Calculated properties

| compound | space group | case | method | remark | result | expt. |
|---|---|---|---|---|---|---|
| Li2RhGa | F-43m | +2.4% biaxial strain in the (001) plane | HSE06 | - | volume per atom 13.3 Å³ per atom | unstrained Li2RhGa (F-43m): volume = 13.72 Å³/atom (diffraction) |
| Ge3PbSSe3 | Cm | [010] axis strained uniaxially by -2.25% | HISS | - | theoretical direct band gap 1.115 eV; strain energy per atom 1.951 meV per atom; uniaxial stress σ (positive in tension) -1.071 GPa | - |
| AgB2Br8Ni | P-3m1 | - | revTPSS | doubtful: the average over energy may be far from the value at the Fermi level itself, and can even change the other way | density of electronic states g(E) within roughly 0.4 eV on either side of the Fermi level 0.234 states/eV per atom | - |
| AlMg2O6Ta | R3 | - | PBEsol | - | C13 114.7 GPa; C33 323.5 GPa; C44 106.9 GPa; ν_H 0.266; longitudinal sound velocity v_l (polycrystalline) 7.637 km s⁻¹; transverse sound velocity v_t of the polycrystalline aggregate 4.315 km s⁻¹ | - |
| α-PbO | P4/nmm | - | r²SCAN+rVV10 | - | harmonic average of the effective mass of holes over crystal directions 2.680 m_e | - |
| Cu2S5Sr2U | C2/m | [001] axis strained uniaxially by +3% | LDA | - | largest atomic spin magnetic moment 1.725 μ_B | - |
| ordered GdTa0.5Nb0.5O4 | P2 | - | HSE03 | - | largest atomic spin magnetic moment 6.843 μ_B; median energy of optical excitations 10.01 eV | - |
| AlNi5Se2 | I4/mmm | under biaxial strain of +2.25% in the (001) plane | LDA | - | R(589 nm) 59.59 %; refractive index at 589 nm 2.717; imaginary refractive index (589 nm) 3.616; refractive index at 193 nm 1.766; imaginary refractive index (193 nm) 1.605 | - |
| CSn | P6_3mc | [11-20] axis strained uniaxially by +1.6% | r2SCAN | - | mean lateral strain ε_lat -0.329 % | - |
| Bi2PbSn2 | I4/mmm | - | OFR2 | doubtful: it includes the strain energy of another functional's geometry | ΔH_f 0.13 eV atom⁻¹ | - |
| AlCoNiPd3 | P-6m2 | cell parameters taken from NiAuPd3Al | LDA | - | density of electronic states g(E) within roughly 0.2 eV on either side of the Fermi level 1.206 states/eV per atom; spin polarization around the Fermi energy -68.40 %; largest atomic spin magnetic moment 1.924 μ_B | - |
| Pb2TaO4 | I4/mmm | - | WC | doubtful: it includes the strain energy of another functional's geometry | ΔH_f -1.78 eV atom⁻¹ | - |
| rock salt NV | - | at p = 12 GPa | LDA | - | density of electronic states g(E) within roughly 0.2 eV on either side of the Fermi level 0.735 states/eV per atom; average band velocity magnitude at E_F 4.875 10⁵ m/s | - |
| bismuthinite (Bi2S3) | Pnma | -3% uniaxial strain along [001] | M06 | - | theoretical band-gap energy 2.74 eV | unstrained Bi2S3 (orthorhombic, Pnma): band gap = 1.25 eV |
| BiF6NS2 | Cmmm | - | evGW0@r²SCAN | - | theoretical direct band gap 5.611 eV | - |
| Al3Cd2MgSc6 | C2/m | - | r2SCAN | - | elastic Debye temperature θ_D 391.2 K | - |
| Al5CoPt4 | P4/mmm | - | SevenNet-0 (machine-learned potential) | without LO-TO splitting | top zone-centre optical mode 363 cm-1 | - |
| AuC2N3 | Cmcm | - | LAK | doubtful: it includes the strain energy of another functional's geometry | ΔH_f 0.28 eV atom⁻¹ | - |
| Ag2AuBi4 | C2/m | - | r2SCAN | - | volume per atom 26.5 Å³ per atom | - |
| Al4As6BIn | Cm | - | PBEsol | - | ΔH_f -0.19 eV atom⁻¹ | - |
| m-HfO2 | - | under biaxial strain of -0.75% in the (001) plane | GW (G0W0 from PBE) | - | theoretical band-gap energy 5.67 eV | unstrained HfO2 (P21/c): band gap = 5.9 eV |
| Bi2InTe4 | Pbam | - | r2SCAN | doubtful: it relaxed to a cell whose proportions differ from the given one's by over 8% | ΔH_f -0.20 eV atom⁻¹ | - |
| ordered PbZnS0.5Se1.5 | R3m | - | PBEsol | - | conduction-band effective mass 0.59 m_e | - |
| Ba2Cl2Fe2OSe2 | I4/mmm | - | r2SCAN | - | volume per atom 22.3 Å³ per atom | - |
| F6NaPdTl2 | I4/mmm | - | PBEsol+DMFT | - | largest long-lived d-shell local moment in the paramagnetic state 1.673 μ_B; largest instantaneous d-shell moment m_inst 1.749 μ_B; quasiparticle mass renormalisation 1.002 | - |
| Y2Ru3Li | R-3m | - | PET-OMat-S (machine-learned potential) | without LO-TO splitting | top zone-centre optical mode 458 cm-1 | - |
| CuAgCdSiSe2Te2 | C2 | - | HSE06 | - | volume per atom 27.0 Å³ per atom | - |
| O2Rb5RhTe | P4/mmm | - | r²SCAN+SOC | - | largest atomic spin magnetic moment 1.386 μ_B; max. abs. orbital moment on a single atom 0.021 μ_B | - |
| Mg2Y3 | P4/mmm | - | HSE12s | - | theoretical band-gap energy 0.00 eV | - |
| NiV7 | Im-3m | - | PET-OMat-S (machine-learned potential) | - | softest optical mode frequency at q = 0 (negative if unstable) 143.7 cm-1 | - |
| Na4HgP2 | R-3m | -1.5% uniaxial strain along [0001] | LDA | - | conduction-band effective mass 0.21 m_e | - |
| W3Mo5 | Imm2 | - | PET-OMAD-S (machine-learned potential) | - | G_Hill 103.4 GPa; polycrystalline Young's modulus (Hill) 275.6 GPa; ν_H 0.332; longitudinal sound velocity v_l (polycrystalline) 5.455 km s⁻¹; transverse sound velocity v_t of the polycrystalline aggregate 2.734 km s⁻¹; elastic Debye temperature θ_D 366.4 K | - |